DFT results

* NiAg8 (I4/mmm, tetragonal), +3% biaxial strain in the (001) plane, other dimensions held: MACE-MPA-0 (machine-learned potential) energy relative to the unstrained cell 15.75 meV/atom, mean in-plane stress, positive in tension 4.449 GPa
* CsCl-type RuTi, +0.75% uniaxial strain along [111]: r²SCAN volume 14.5 Å³ per atom [experiment: unstrained RuTi (Pm-3m): volume = 14.42 Å³/atom (diffraction)]
* ZnAlSbS (R3m): PET-OMat-S (machine-learned potential) elastic constant C44 25.14 GPa, Poisson's ratio (Hill average) 0.274, longitudinal speed of sound in a polycrystal 4.596 km/s, transverse speed of sound in a polycrystal 2.564 km/s, elastic Debye temperature 289.0 K
* Al3CuNiPdY3 (P-6, hexagonal): AM05 density of states within about 0.2 eV of the Fermi level 0.741 states/eV per atom
* C18H12CuS12 (P-1, triclinic), -0.75% biaxial strain in the (010) plane: PBEsol+D3(BJ) density of states within about 0.4 eV of the Fermi level 0.140 states/eV per atom
* Au5Fe (Cmmm, orthorhombic): r²SCAN (remark: not the ground state) net moment 0.56 μB per atom
* W3TiS4Se4 (P3m1, trigonal): rVV10 density of states within about 0.4 eV of the Fermi level 0.160 states/eV per atom
* Mn3TaHf2 (R-3m, rhombohedral): PBEsol transverse speed of sound in a polycrystal 2.204 km/s, elastic Debye temperature 298.9 K
* BiTi2Sb3 (Fmm2, orthorhombic): PET-OMAD-S (machine-learned potential) lowest optical phonon at the zone centre (negative if imaginary) 78.88 cm⁻¹
* Bi2ZnBa2 (Ibam, orthorhombic): r²SCAN lattice constant a 7.349 Å, lattice constant b 14.46 Å, lattice constant c 7.146 Å, density 6.628 g/cm³, mean distance to the nearest neighbour 3.080 Å [experiment: a = 7.28, b = 14.325, c = 7.089 Å (200 K, diffraction, on the paper's own axes)]
* TaScBa2O6 (Pmm2, orthorhombic): AM05 (remark: doubtful: it includes the strain energy of another functional's geometry) energy of formation -3.11 eV per atom
* PbCr7 (I4/mmm, tetragonal): PBEsol (remark: doubtful) energy of formation 0.35 eV per atom
* In2Ag2Au7 (C2/m, monoclinic), +0.5% uniaxial strain along [001]: TM density of states within about 0.4 eV of the Fermi level 0.298 states/eV per atom
* Cu5Al6 (Immm): HSE12s density of states within about 0.4 eV of the Fermi level 0.237 states/eV per atom
* Al3Cr4Hf (P4/mmm, tetragonal): MACE-MPA-0 (machine-learned potential) shear modulus (Hill average) 66.73 GPa, Young's modulus (Hill average) 164.9 GPa, elastic constant C11 167.0 GPa, elastic constant C12 82.62 GPa, elastic constant C13 73.41 GPa, elastic constant C33 146.1 GPa
* Al3Co3NbTa (P4mm, tetragonal), -1% biaxial strain in the (001) plane: r²SCAN energy relative to the unstrained cell 1.836 meV/atom, mean in-plane stress, positive in tension -2.077 GPa
* anti-NiAs-type niobium mononitride, +3% uniaxial strain along [11-20], other dimensions held: HISS+SOC density of states within about 0.2 eV of the Fermi level 0.128 states/eV per atom
* AlCr8 (I4/mmm, tetragonal), +1% uniaxial strain along [001]: WC density of states within about 0.2 eV of the Fermi level 0.741 states/eV per atom
* Sc2S3 (scandium sesquisulfide) (Fddd, orthorhombic), at 0.5 GPa: HSE06 volume 21.2 Å³ per atom
* W6AgSe8 (R-3): GFN1-xTB (tight binding) volume 20.0 Å³ per atom
* Tl2SeCl4Br2 (I4/mmm, tetragonal), +3% biaxial strain in the (001) plane: PBEsol volume 27.8 Å³ per atom
* AlSc3Cd2O8 (R-3m, rhombohedral): r²SCAN hole mass (harmonic mean over directions) 0.950 m_e
* CrRh (Pmma): vdW-DF3-opt2 density of states within about 0.2 eV of the Fermi level 1.032 states/eV per atom, mean Fermi velocity 3.454 10⁵ m/s
* AgScCs2H6 (Fm-3m, cubic): r2SCAN+rVV10 mean electron mass 1.28 electron masses
* W5Mn2 (C2/m, monoclinic): mBEEF net moment 0.56 μB per atom
* PbGeTeO6 (P312): MACE-MPA-0 (machine-learned potential) bulk modulus 95 GPa
* In3Sc4N7 (I4/mmm, tetragonal), +1% biaxial strain in the (001) plane: r²SCAN volume 12.2 Å³ per atom
* TiTaFeCo (F-43m): HSE06 (remark: doubtful) net moment 0.46 μB per atom
* Pt4BaO8 (R-3m, rhombohedral): r2SCAN-L (remark: doubtful: it includes the strain energy of another functional's geometry) energy of formation -0.86 eV per atom
* BiSn2PSe5 (Cmc21, orthorhombic): PBEsol energy of formation -0.19 eV per atom
* ScSb3Se4Te2, nanosheet: PBEsol mean electron mass 0.17 electron masses
* ordered In1.5Al0.5O3 (R3, rhombohedral), at 9 GPa: PBE0@PBE calculated smallest direct gap 4.459 eV